Crystal; Symmetry; System; Method; Remark; Magnetic moment [μB/atom]; observed
MnIrCoAl; P4/nmm; +1.6% uniaxial strain along [001]; r²SCAN; -; 1.2; -
monoclinic Cr2CaO5; P2_1/m; in the unit cell of SrCr2O5; HSE; -; 0.0; -
cubic BiFeO3; -; -; DFT-LDA; not the ground state; 0.0; BiFeO3 (perovskite): saturation moment per atom 0.01 μB (in a saturating field, 5 K, weak ferromagnetism of canted antiferromagnet, epitaxial film, SQUID magnetometry)
rhombohedral TiNiO3; R32; biaxial ε∥ = -3%, (0001) plane; r²SCAN; not the ground state; 0.4; unstrained TiNiO3 (R-3): saturation moment per atom 0.446 μB (in a saturating field, 1.5 K, pulsed-field magnetisation)
tetragonal Ni2Pt3Fe2; I4mm; -; HSE; -; 1.3; -
tetragonal Zn2FeMn; I4/mmm; at 3 GPa; vdW-DF; -; 1.3; -
USiS; P4/nmm; +1.6% biaxial strain in the (001) plane; LDA (VWN); -; 0.5; -
monoclinic FeCaOTe; P2_1/m; biaxial ε∥ = -1%, (001) plane; r²SCAN; -; 0.0; -